When orthorhombic CaMnO₃(100) surface is calculated with r2SCAN+U+rVV10, the surface energy σ is 1.62 J m-2.

When Mg₃Al₂Se₆(10-10) surface (#146) is calculated with r2SCAN+rVV10, the surface energy σ is 0.59 J m-2.

We ran r2SCAN+rVV10 on Ba₅YO₆ (#12) and found that its formation energy per atom is -2.93 eV/atom.

When Pd₅Ag₄(110) surface (#139) is calculated with DFT (r2SCAN), the surface energy σ is 1.30 J m-2.

When Li₃Nb₄O₁₂ (#1) is calculated with DFT (r2SCAN), the formation energy per atom is -2.66 eV/atom.

We ran an optimally tuned hybrid with spin-orbit coupling on stannite Cu2ZnSiTe4 (I-42m) and found that its theoretical E_gap is 0.94 eV. As measured, it has a band gap of 1.47 eV (tetragonal).

We ran DFT (r2SCAN) on SrMgCu₁₀ (#47) and found that its shear modulus G is 43 GPa and its Young's modulus is 114 GPa.

We ran HSE06, on the structure from r2SCAN on Sr₂LuRuO₆ double perovskite and found that its ε_∞ is 4.92.

When the (043) surface of Ga2TiO5 (Cmcm) is calculated with r2SCAN+rVV10, the surface energy σ is 1.20 J m-2.

When Ga₅As₃Te₃ (#8) is calculated with r2SCAN+rVV10, the shear modulus G is 33 GPa and the Young's modulus is 82 GPa.

We ran Boltzmann equation in r2SCAN+rVV10 on Bi₂TeS₂ (#166) (temperature: 300) and found that its BTE-calculated mean phonon thermal conductivity κ_ph at 300 K using the r²SCAN functional is 1.85 W m-1 K-1, its r2SCAN BTE phonon thermal conductivity κ_ph in the direction of poorest heat conduction at 300 K is 0.77 W m-1 K-1, its ratio of maximum to minimum directional lattice thermal conductivity at 300 K from the Boltzmann transport equation with the r2SCAN functional is 3.12, its mean relative phonon linewidth at 300 K (BTE, r2SCAN) is 4.49 % and its off-diagonal fraction κ_OD/κ_L at 300 K (BTE, r2SCAN) is 8.41 %.

When In₂SnS (#122) is calculated with r2SCAN+rVV10, the formation energy per atom is -0.28 eV/atom.

We ran Boltzmann equation in r2SCAN on SmAsO₄ (#88) and found that its off-diagonal fraction κ_OD/κ_L at 300 K (BTE, r2SCAN) is 2.44 %, its ratio of maximum to minimum directional lattice thermal conductivity at 300 K from the Boltzmann transport equation with the r2SCAN functional is 1.40, its smallest principal value of the lattice thermal conductivity tensor at 300 K calculated with the r²SCAN functional is 7.08 W m-1 K-1, its mean relative phonon linewidth at 300 K (BTE, r2SCAN) is 1.13 % and its BTE-calculated mean phonon thermal conductivity κ_ph at 300 K using the r²SCAN functional is 8.96 W m-1 K-1.

We ran r2SCAN+rVV10 on BaAgSF (#129) and found that its cell volume per atom is 20.7 A^3/atom.

We ran DFT (r2SCAN) on Ag₂MgSiSe₃S (#8) and found that its high-frequency dielectric constant ε_∞ (r2SCAN) is 5.98.

When Mn3Co3Ga2 (R3m) is calculated with r2SCAN, harmonic, the minimum optical phonon frequency at q = 0 (r2SCAN, imaginary given as negative) is 131 cm-1, the highest q = 0 phonon frequency from the analytic part of the r2SCAN dynamical matrix is 283 cm-1, the lowest cell-doubling phonon frequency (r2SCAN, negative if imaginary) is 69 cm-1, the most negative vibrational frequency with the r2SCAN meta-GGA (0 if all frequencies are real) is 0 cm-1, the ω_max (r2SCAN) is 297 cm-1 and the average phonon frequency (r2SCAN) is 207 cm-1.

We ran HSEsol on chalcopyrite AgAlSe2 (I-42d) and found that its theoretical E_gap is 2.24 eV. In the lab, it shows a band gap of 2.55 eV.

When Pb4BiFeTi4O15 (Cmm2) is calculated with r2SCAN+U with the gap of HSE06, with independent particles, the film extinction coefficient at 365 nm is 0.01 and the real part of the film's complex refractive index at 365 nm is 2.69.

We ran DFT (r2SCAN) on FeSn₂ (#180) and found that its incompressibility is 76 GPa.

We ran DFT (PBEsol) on RuSb (#62) and found that its crystallographic density D_x is 10.20 g/cm^3, its formation energy with respect to competing phases is 73 meV per atom and its electronic density of states at the Fermi level N(E_F) is 1.10 per eV per atom.

When inverse trirutile Cr₂TeO₆ is calculated with DFT (r2SCAN), the site magnetic moment (max.) is 2.36 μ_B, the saturation magnetic polarisation J_s is 0.00 T and the ferromagnetic stabilization energy relative to the lowest competing magnetic order is -37 meV per magnetic atom. Experiment gives it an ordered moment of 2.45 μB (for Cr, at 4.2 K, by neutron diffraction).

We ran DFT (r2SCAN) on the (221) surface of B2 CoGa (Pm-3m) and found that its surface energy σ is 1.84 J m-2.

We ran hybrid DFT (HSE06) on TlFeF₆ (#148) and found that its theoretical E_g (direct) is 4.41 eV and its theoretical band gap including spin-orbit coupling is 4.39 eV.

When Zr2Ga (I4/mcm) is calculated with DFT (r2SCAN), the incompressibility is 112 GPa.

We ran DFT (r2SCAN) on kilchoanite (Ca₃Si₂O₇) and found that its formation energy per atom is -3.31 eV/atom. Experimentally, Ca3Si2O7 (P21/c) has a formation enthalpy of -946.7 kcal/mol.

We ran r2SCAN+rVV10 on CaY₂Se₂S₂ (#10) and found that its LTC in the direction of easiest heat flow at 300 K from the phonon Boltzmann equation at the r2SCAN level is 8.14 W m-1 K-1.

We ran r2SCAN, for the best-conducting or the mean polarisation on La₉Co₂Pb₃ (#164) (remark: above a zero of ε1 at 1.11 eV that is too damped to count) and found that its lowest plasmon energy (best-conducting or mean polarization) is 10.11 eV.

When RbCrV₂O₇ (#13) is calculated with r2SCAN+U, the incompressibility is 70 GPa.

We ran r2SCAN+rVV10 on BaAg₂SiS₄(001) surface (#23) and found that its surface energy σ is 0.52 J m-2.

When Nb₂CP (#194) is calculated with DFT (r2SCAN), the electrical resistivity of a square nanowire 8 nm wide at 300 K (r2SCAN, with any SOC correction) is 29.4 uOhm cm, the τ_Drude (300 K, r2SCAN, SOC-corrected where applicable) is 10.2 fs, the r2SCAN Ziman electron-phonon resistivity at 77 K, SOC-corrected where applicable is 1.66 uOhm cm, the r2SCAN plasma energy including any spin-orbit correction is 5.13 eV, the r2SCAN phonon-limited temperature coefficient of resistivity α at 300 K with any correction for spin-orbit coupling is 0.424 % per K and the resistivity anisotropy ρ_max/ρ_min (r2SCAN, with any spin-orbit correction) is 1.17.

We ran DFT (r2SCAN) on Sm₂AlS(010) surface (#63) and found that its workfunction is 2.95 eV.

When CaLaMnTaO₆ (#7) is calculated with r2SCAN+U, the cell volume per atom is 12.8 A^3/atom.